Calculated properties

trigonal MoZrC in P31m, lattice fixed to that of TiMoC
functional: SCAN
DOS near E_F (about ±0.2 eV): 0.515 states/eV per atom

tetragonal Pd3MoTi4 in P4/mmm
functional: r2SCAN+SOC
atomic volume: 15.6 Å³ per atom

rhombohedral GaZn in R-3m
functional: r2SCAN
product of resistivity and electron mean free path in the ab plane: 6.175 10⁻¹⁶ Ω m²
ρλ figure of merit for c-axis transport: 11.18 10⁻¹⁶ Ω m²

monoclinic LiLuCaS3 in C2/m
functional: WC
average electron effective mass: 0.37 m_e

trigonal WTaS2Se2 in P3m1
functional: r2SCAN+D3(BJ)
lowest optical phonon frequency at Γ (imaginary shown as negative): 21.01 cm-1

NbWSSe3 in P3m1, at 2 GPa
functional: r2SCAN+D3(BJ)
DOS near E_F (about ±0.2 eV): 0.441 states/eV per atom

L21 SnFe2Ti
functional: rSCAN
remark: doubtful: the run may have ended in a false, metastable or unconverged electronic or spin state
atomic volume: 13.4 Å³ per atom
expt.: volume 13.96 Å³/atom (diffraction)

trigonal ordered Mg0.5Cd0.25Hg0.25Te in P3m1, biaxially strained by -1% in the (0001) plane
functional: HSE06
cell parameter a: 4.564 angstrom
length of lattice vector c: 15.15 angstrom
theoretical density: 5.299 g/cc
nearest-neighbor distance averaged over all atoms: 2.805 angstrom
d_min(Te–first shell): 2.792 angstrom
longest Te–neighbour distance in the first coordination sphere: 2.844 angstrom

tetragonal PdNi3Fe2 in P4/mmm
functional: r2SCAN
remark: without LO-TO splitting
top zone-centre optical mode: 293 cm-1

TaNbSn in I4mm
functional: HSE06
DOS near E_F (about ±0.2 eV): 0.324 states/eV per atom
average Fermi velocity: 5.871 10⁵ m/s

tetragonal Ti2BiKO6 in P4mm
functional: LDA
calculated band-gap energy: 2.22 eV
expt.: K0.5Bi0.5TiO3 (alloy, P4mm): optical gap 3.01 eV (ceramic, direct-gap Tauc plot, UV-visible Tauc plot)

Pd6Pt2Ag in Immm
functional: SevenNet-l3i5 (machine-learned potential)
atomic volume: 15.8 Å³ per atom

trigonal Mg2SrPAs in P3m1
functional: PBEsol
average electron effective mass: 0.37 m_e

hexagonal tungsten monocarbide
functional: optPBE-vdW
calculated band-gap energy: 0.00 eV
expt.: band gap 0 eV (a metal, no gap)

tetragonal gadolinium orthovanadate in P4/nbm, -1% axial strain in the [110] direction
functional: MACE-MPA-0+D3(BJ) (machine-learned potential)
energy relative to the unstrained structure: 0.525 meV/atom
uniaxial normal stress (compression negative): -1.371 GPa

tetragonal Cu3Ti5 in P4/mmm
functional: r2SCAN
atomic volume: 14.9 Å³ per atom

tetragonal Ag3ScSr2 in P4/mmm
functional: PBEsol
lowest optical phonon frequency at Γ (imaginary shown as negative): 50.59 cm-1
phonon resistivity ρ_ph perpendicular to c at T = 300 K: 22.59 micro-ohm cm
c-axis ρ_e-ph at 300 K: 38.00 micro-ohm cm
total EPC strength λ: 0.364
electron mean free path at 300 K: 5.689 nm

monoclinic MnCd2I5Cl in Cm
functional: MVS
highest spin moment of any atom: 4.510 μB

rhombohedral In5NAs3Sb in R3m, at a pressure of 1 GPa
functional: SevenNet-0 (machine-learned potential)
atomic volume: 27.2 Å³ per atom

trigonal PbSi6C in P3m1
functional: PBEsol
lowest optical phonon frequency at Γ (imaginary shown as negative): 33.73 cm-1

cubic Laves phase Mg2La
functional: PBEsol+SOC
DOS near E_F (about ±0.2 eV): 1.010 states/eV per atom

monoclinic InTl3K2Br6 in C2
functional: r2SCAN
remark: doubtful
average electron effective mass: 0.48 m_e

rhombohedral Rh4TiMg3 in R-3m
functional: PET-MAD-S 1.6 (machine-learned potential)
elastic modulus C44: 81.48 GPa
VRH Poisson's ratio: 0.261
longitudinal wave speed c_L in a polycrystal: 5.663 km s⁻¹
transverse acoustic velocity v_T in polycrystalline form: 3.221 km s⁻¹
θ_D from the mean sound velocity: 436.9 K

Zr2FeIn in P4/mmm
functional: PET-OMat-S (machine-learned potential)
elastic modulus C44: 13.07 GPa
VRH Poisson's ratio: 0.383